First-principles data

At the PBE level, TiSi3O8 [No. 166] (R-3m order with 50% unlike pairs) shows an energy of formation of -2.64 eV/atom.
At the PBE level, Ta3NbCo8 [No. 160] shows a volume of 12.6 Å³/atom.
According to LDA, PdGe2 [No. 64] (remark: doubtful: it includes the strain energy of another functional's geometry) has an energy of formation of -0.28 eV/atom.
According to non-SCC DFTB (tight binding), lonsdaleite (carbon) (-1.5% biaxial strain in the (10-10) plane) has a volume of 5.5 Å³/atom. Experimentally, unstrained C (P63/mmc) has a volume of 5.66 Å³/atom (diffraction).
According to PBE+U, GdInOSe2 [No. 129] has a net moment of 0.00 μB/atom.
At the PBEsol level, LiScAlNbO6 [No. 6] shows an energy of formation of -2.93 eV/atom.
According to PET-MAD-S 1.6 (machine-learned potential), InAlSb2 [No. 156] (-0.75% uniaxial strain along [11-20]) has a volume of 32.0 Å³/atom.
According to PET-OMat-S (machine-learned potential), CuSiP2 [I-42d] has an energy of formation of -0.14 eV/atom.
According to optB88-vdW, Sc2AlGaO6 [No. 8] (+1.2% biaxial strain in the (010) plane) (remark: doubtful) has a hole mass (harmonic mean over directions) of 2.761 m_e.
According to LDA, Hf2Zr2Ti3N7 [No. 160] (+1.5% biaxial strain in the (0001) plane) (remark: doubtful) has an energy relative to the unstrained cell of 7.017 meV/atom.
At the HSE06@PBE level, W2Mo2S3Te5 [No. 6] (-0.75% uniaxial strain along [100]) shows a calculated band gap of 1.20 eV.
At the PBE level, NaGaF4 [No. 119] shows a calculated band gap of 4.65 eV.
According to SevenNet-0 (machine-learned potential), InAlO3 [No. 155] (+1.5% uniaxial strain along [1-100]) has a volume of 11.0 Å³/atom.
According to PBE, LiPSe2 [No. 9] has a density of 3.696 g/cm³, a mean distance to the nearest neighbour of 2.399 Å, a lattice constant a of 12.33 Å, a lattice constant b of 5.569 Å, a lattice constant c of 5.535 Å and a β of the conventional cell of 112.2 °.
At the LDA level, InAl2F9 [No. 123] (at 1.5 GPa) shows a volume of 13.5 Å³/atom.
At the rSCAN level, Te (tellurium) [No. 221] (-2% biaxial strain in the (001) plane) shows a density of states within about 0.2 eV of the Fermi level of 0.536 states/eV per atom, a mean Fermi velocity of 15.85 10⁵ m/s, an energy relative to the unstrained cell of 9.837 meV/atom and a mean in-plane stress, positive in tension of -2.100 GPa.
According to PET-OMat-S (machine-learned potential), YPtSn [No. 216] has a bulk modulus of 84 GPa.
At the PBE level, Ca3SSe2 [No. 156] shows an energy of formation of -1.99 eV/atom.
According to HSE06@PBE, Li2HfWO6 [R3] (-3% uniaxial strain along [0001]) has a calculated smallest direct gap of 5.037 eV.
At the PET-MAD-S 1.6 (machine-learned potential) level, ZnGeN2 (zinc germanium nitride) [No. 160] shows an energy of formation of -0.19 eV/atom.
According to PBE, KLaTi2O6 [No. 38] (-2% uniaxial strain along [001]) (remark: doubtful) has a shortest distance from Ti to its first shell of neighbours of 1.925 Å and a longest distance from Ti to its first shell of neighbours of 2.035 Å.
At the GFN1-xTB (tight binding) level, InGaAs2 [No. 156] (+0.8% biaxial strain in the (0001) plane) shows a lowest optical phonon at the zone centre (negative if imaginary) of 14.09 cm⁻¹.
According to revTPSS, Y2AlGaN4 [No. 160] (on the lattice of Y2ScGaN4) has a calculated band gap of 0.69 eV.
According to r²SCAN, Li2FeVF7 [Imm2] has a net moment of 0.18 μB/atom.
According to PBEsol, MnP-type nickel monosilicide (-1.6% biaxial strain in the (001) plane) has a lattice constant a of 5.035 Å, a lattice constant b of 3.299 Å, a lattice constant c of 5.607 Å, a density of 6.189 g/cm³, a mean distance to the nearest neighbour of 2.253 Å and a shortest distance from Si to its first shell of neighbours of 2.253 Å. Experimentally, NiSi (Pnma) has a = 5.173, b = 3.338, c = 5.605 Å (diffraction, on the paper's own axes). Experimentally, unstrained NiSi (B31 (MnP type), Pnma) has a density of 5.86 g/cm³.
At the PBE+D3(BJ) level, CaPbF4 [No. 129] shows an energy of formation of -2.99 eV/atom.
At the r²SCAN level, B4 magnesium oxide (+0.8% uniaxial strain along [0001]) shows an energy relative to the unstrained cell of 0.142 meV/atom and a uniaxial stress, positive in tension of 0.524 GPa.
At the PW91 level, pyrargyrite silver thioantimonite (at 2 GPa) shows a mean electron mass of 0.42 m_e.
According to PBEsol, cubic perovskite AlLaO3 has a volume of 10.7 Å³/atom. Measurements on it find a volume of 11.08 Å³/atom (diffraction).
At the PBE level, Sc4Ga3PN8 [No. 6] shows a volume of 12.8 Å³/atom.
According to MACE-MPA-0 (machine-learned potential), a sheet of MoS2 (molybdenum disulfide) (+1.2% biaxial strain in its plane) (remark: without LO-TO splitting) has a top optical phonon of 437 cm-1.
At the PBE level, In2NAs [No. 160] (+1.6% biaxial strain in the (0001) plane) shows a calculated band gap of 0.00 eV.